Simulation summary

Ca$_{3}$Ir$_{2}$Ge$_{4}$ in C2/m, no. 12 by r²SCAN → lattice constant a 11.02 Å, lattice constant b 4.312 Å, lattice constant c 8.192 Å, density 7.103 g/cm³, mean distance to the nearest neighbour 2.647 Å, β of the conventional cell 107.2 °
Al3N2P in Cm, Ge substituting for Al (site 5 of 6), 1 in 36 by r²SCAN → lattice constant a 12.47 Å, lattice constant b 3.346 Å, lattice constant c 7.991 Å, mean distance from the doped site to its 2 nearest neighbours 1.896 Å, change in volume per atom 0.491 %
Pd$_{2}$AuSi$_{4}$ in R$\bar{3}$m, no. 166, germanium-on-silicon substitution (7-fold site), 1 out of 28 by r²SCAN → lattice constant a 3.890 Å, lattice constant c 26.32 Å, mean distance from the doped site to its 7 nearest neighbours 2.605 Å, change in volume per atom 0.402 %
In$_{3}$AlAs$_{2}$Sb$_{2}$ in Cm, no. 8 by r²SCAN → lattice constant a 28.83 Å, lattice constant b 4.412 Å, lattice constant c 7.637 Å
CdSn$_{5}$Te$_{6}$ in C2/m, no. 12, bismuth-on-tin substitution (site 1 of 3), 1 out of 15 by r²SCAN → lattice constant a 7.774 Å, lattice constant b 13.39 Å, lattice constant c 7.755 Å, mean distance from the doped site to its 6 nearest neighbours 3.184 Å, change in volume per atom 0.506 %
Ba$_{2}$LaTaO$_{6}$ in C2/m, no. 12, sulfur-on-oxygen substitution (4-fold site), 16.7% S doping by HSE06 → lattice constant a 10.79 Å, lattice constant b 6.677 Å, lattice constant c 6.290 Å, mean distance from the doped site to its nearest neighbour 2.654 Å, change in volume per atom 11.07 %
LaPdAl$_{11}$ in C2/m, no. 12, copper-on-palladium substitution, 1 out of 4 by r²SCAN → lattice constant a 5.234 Å, lattice constant b 12.78 Å, lattice constant c 7.165 Å, mean distance from the doped site to its 10 nearest neighbours 2.681 Å, change in volume per atom -0.212 %
wurtzite-stannite Ag$_{2}$HgSnSe$_{4}$ by r²SCAN → lattice constant a 8.469 Å, lattice constant b 7.499 Å, lattice constant c 7.103 Å [lab value: a = 8.461, b = 7.34, c = 6.99 Å (diffraction, on the paper's own axes)]
chalcopyrite ZnGeAs2 in I-42d, Si substituting for As, 1 in 16 by r²SCAN → lattice constant a 5.653 Å, lattice constant c 11.24 Å, mean distance from the doped site to its 4 nearest neighbours 2.388 Å, change in volume per atom -0.366 %
VRh in P4/mmm, no. 123, molybdenum-on-vanadium substitution, 1 out of 16 by r²SCAN → lattice constant a 2.716 Å, lattice constant c 3.653 Å, mean distance from the doped site to its 12 nearest neighbours 2.677 Å, change in volume per atom 0.587 %
Pd$_{2}$AuAgSn$_{4}$ in P2/m, no. 10 by r²SCAN → lattice constant a 5.633 Å, lattice constant b 4.199 Å, lattice constant c 7.234 Å
LiCl$_{2}$ in P$\bar{1}$, no. 2, sodium-on-lithium substitution, 1 out of 8 by PBEsol → lattice constant a 4.086 Å, lattice constant b 4.047 Å, lattice constant c 9.992 Å, mean distance from the doped site to its 5 nearest neighbours 2.794 Å, change in volume per atom 5.076 %
In$_{4}$SiS$_{4}$ in Cc, no. 9, oxygen-on-sulfur substitution (site 3 of 4), 1 out of 16 by PBEsol → lattice constant a 13.61 Å, lattice constant b 10.90 Å, lattice constant c 6.508 Å, mean distance from the doped site to its nearest neighbour 1.645 Å, change in volume per atom -1.415 %
Ag$_{2}$CrO$_{2}$ in P$\bar{3}$m1, no. 164 by r²SCAN → lattice constant a 2.942 Å, lattice constant c 8.690 Å, density 7.644 g/cm³, mean distance to the nearest neighbour 2.069 Å, shortest distance between two atoms 1.967 Å
FrZnI$_{3}$ in Cmc2$_{1}$, no. 36 by HSE06 → lattice constant a 8.535 Å, lattice constant b 16.47 Å, lattice constant c 7.088 Å, density 4.461 g/cm³, mean distance to the nearest neighbour 2.892 Å, shortest distance between two atoms 2.588 Å
VW4CN4 in P3m1, F substituting for N (site 4 of 4), 1 in 16 by r²SCAN → lattice constant a 2.861 Å, lattice constant c 14.22 Å, mean distance from the doped site to its 6 nearest neighbours 2.360 Å, change in volume per atom 1.678 %
CsRbAuCl in R3m by HSE06 → lattice constant a 4.960 Å, lattice constant c 24.83 Å, density 4.245 g/cm³, mean distance to the nearest neighbour 3.467 Å, shortest distance between two atoms 3.388 Å
Ba2Nb5O9 in P4/mmm, Lu substituting for Ba, 1 in 4 by r²SCAN → lattice constant a 4.184 Å, lattice constant c 12.11 Å, mean distance from the doped site to its 12 nearest neighbours 2.852 Å, change in volume per atom -0.837 %
MgZn$_{5}$S$_{5}$Se in R3m, no. 160 by r²SCAN → lattice constant a 3.873 Å, lattice constant c 57.07 Å
HfZr$_{2}$PtAu$_{2}$Al$_{3}$ in Amm2, no. 38 by r²SCAN → lattice constant a 4.112 Å, lattice constant b 11.67 Å, lattice constant c 6.793 Å
SrMgPt2Zn in I-4m2 by r²SCAN → lattice constant a 4.199 Å, lattice constant c 11.62 Å
FrHPo in Amm2, S substituting for Po, 1 in 12 by r²SCAN → lattice constant a 6.516 Å, lattice constant b 6.363 Å, lattice constant c 11.12 Å, mean distance from the doped site to its 4 nearest neighbours 3.323 Å, change in volume per atom -2.830 %
Ni3P in P1, Cl substituting for P, 1 in 8 by r²SCAN → lattice constant a 4.346 Å, lattice constant b 6.660 Å, lattice constant c 6.670 Å, mean distance from the doped site to its 9 nearest neighbours 2.410 Å, change in volume per atom 1.674 %
NaTlCdTe$_{2}$ in C2/m, no. 12, bismuth-on-cadmium substitution, 1 out of 6 by r²SCAN → lattice constant a 18.20 Å, lattice constant b 4.936 Å, lattice constant c 8.772 Å, mean distance from the doped site to its 4 nearest neighbours 3.164 Å, change in volume per atom 1.840 %